Computed values

Calculations on a neutral Si vacancy in Mg2GeSiN4 (I-4) (40-atom cell) with HSE06@PBE yield a computed maximum gap around the Fermi energy of 1.764 eV, a computed HOMO-LUMO gap of 1.646 eV, a total magnetization of the cell of 4 μB and a maximum site-projected spin moment of 0.284 μB.
Calculations on a (110) film of YPbPS (about 12 Å thick (on the ordered crystal's own axes)) with DFT (PBE) yield a lattice parameter a of 5.806 angstrom, a b-axis lattice constant of 5.835 angstrom, a mean nearest-neighbor separation of 2.817 angstrom and a distance between the outermost atomic planes of 8.872 angstrom.
Calculations on a sheet of Sn2SSe3 (Pc) (1 layer) with r2SCAN meta-GGA (remark: doubtful) yield an electron affinity (EA) of 5.1 eV.
Calculations on N substituting for O (next to 3 Mg and 3 Zn) in Mg2ZnO3 (P-3m1) (under +3% of biaxial strain in the (0001) plane ({111} on the underlying cubic axes), 1 in 12) with r2SCAN meta-GGA yield a total magnetization of the cell of 1 μB and a maximum site-projected spin moment of 0.415 μB.
With PBE+D3(BJ), we obtain for a GeSiN₂O(100) slab (P2₁) (19.2 Å thin film) an ionization energy of 6.8 eV.
With DFT (PBEsol), we obtain for a Sc₃InN₄(010) slab (C2/m) (8.0 Å thin film) an electron affinity (EA) of 3.4 eV.
Calculations on a neutral Mo-on-S antisite (Mo_S) (next to 3 Mo) in TiMoS₄ (P-6m2) (relative to the pure elements, supercell of 24 atoms) with r2SCAN+rVV10 (remark: doubtful: it includes the strain energy of another functional's geometry) yield a defect formation energy of 4.1 eV.
Calculations on face-centered cubic Pb with DFT-LDA (remark: doubtful) yield a near-Fermi-level density of states (DOS, window half-width ≈ 0.4 eV) of 0.566 states/eV per atom.
Calculations on GaPN2O (Cm) with DFT (PBEsol) yield an average volume per atom of 12 Å3/atom.
With r2SCAN meta-GGA, we obtain for the (11-20) surface of Sn2SSe (R-3m) (4.1 Å film) (remark: doubtful: it includes the strain energy of another functional's geometry) a γ_surf of 0.1 J/m^2.
With MS2, we obtain for a NaCl-type SnTe(110) slab (4.5 Å thin film) an ionization energy of 4.5 eV.
With DFT (PBE), we obtain for NiSnAs₂ (R3m) a near-Fermi-level density of states (DOS, window half-width ≈ 0.2 eV) of 0.629 states/eV per atom and a mean Fermi speed of 5.132 10⁵ m/s.
With r2SCAN+D3(BJ), we obtain for Ca2Si3C (R32) a near-Fermi-level density of states (DOS, window half-width ≈ 0.4 eV) of 0.243 states/eV per atom.
Calculations on Mg substituting for Bi in a sheet of BiSbSeTe2 (1 in 4) with DFT-LDA (remark: doubtful) yield a work function of 5.2 eV.
Calculations on Sc2S3 (C2/m) with DFT (PBEsol) yield an average volume per atom of 20 Å3/atom.
Calculations on Hg₂ZnTe₃ (Imm2) with PBE+D3 yield a heat of formation of -0.2 eV atom⁻¹.
Calculations on an I-for-Te substitution (I_Te) (site 2 of 4) in NbW₃Se₂S₂Te₄ (Pm) (dopant: I, 12.5%) with optB88-vdW yield a near-Fermi-level density of states (DOS, window half-width ≈ 0.4 eV) of 0.400 states/eV per atom.
With DFT (PBE), we obtain for ScIn3Ga4N8 (P1) (remark: doubtful: it includes the strain energy of another functional's geometry) a formation energy referenced to the Cm phases of InGaN₂ and ScGaN₂ of 1.431 meV/atom.
Calculations on a neutral Pd-on-Cu antisite (Pd_Cu) in beta-PdCu (32-site supercell, μ_Cu at the Cu-rich limit) with r2SCAN meta-GGA yield a defect formation energy of 0.9 eV.
Calculations on tetragonal FeTe (P4/nmm) with rev-vdW-DF2 yield a lattice parameter a of 3.619 angstrom and a c-axis length of 6.456 angstrom. Measurements on FeTe (P4/nmm) find a = 3.827, c = 6.293 Å (295 K, powder X-ray diffraction).
With PBE+D3, we obtain for a LaLuO₃(11-20) slab (P3m1) (3.8 Å thin film) (remark: doubtful: it includes the strain energy of another functional's geometry) a γ_surf of 1.1 J/m^2.
With DFT (PBEsol), we obtain for the (001) surface of MnCoSi (Pnma) (13.6 Å film) a work function of 4.3 eV.
Calculations on a rutile GeO₂(101) slab (12.1 Å thin film) with PET-OMAD-S (machine-learned potential) yield a γ_surf of 1.6 J/m^2.
With DFT (PBE), we obtain for a sheet of PbSb₂Te₄ a harmonic average of the effective mass of holes over crystal directions of 0.260 m0.
Calculations on a Cl-for-Te substitution (Cl_Te) in a sheet of HfSTe (substituted fraction x = 1/12) with DFT (PBEsol) (remark: doubtful) yield a work function of 4.8 eV.
Calculations on LaLuY2O6 (Cm) with DFT (PBEsol) (remark: doubtful: the cell and its end members may not have kept one structure) yield a formation energy referenced to the C2/m phases of LaYO₃ and LuYO₃ of 7.200 meV/atom.
With DFT (PBEsol), we obtain for a TiTaO₄(110) slab (I4₁md) (9.5 Å thin film) an ionization energy of 4.6 eV.
With DFT (PBEsol), we obtain for a P-for-Se substitution (P_Se) (site 1 of 6) in W₃MoSe₆Te₂ (P3m1) (dopant: P, 5.56%) (remark: doubtful) a total magnetization of the cell of 0.440 μB and a maximum site-projected spin moment of 0.137 μB.
Calculations on YNiAl (P31m) with rSCAN yield a near-Fermi-level density of states (DOS, window half-width ≈ 0.4 eV) of 0.684 states/eV per atom.
With PET-OMAD-S (machine-learned potential), we obtain for the (11-20) surface of HfSi (P63/mmc) (3.7 Å film) a γ_surf of 1.6 J/m^2.
With SCAN, we obtain for a (001) film of SiO2 (about 9 Å thick, with Se for the outermost O) an ionization energy of 6.8 eV.
With DFT (PBE), we obtain for Al₃GaO₆ (R-3) a computed band gap of 4.8 eV. When Al3GaO6 (alloy, R-3c) is measured, the band gap is 7.88 eV (film, XPS energy-loss onset).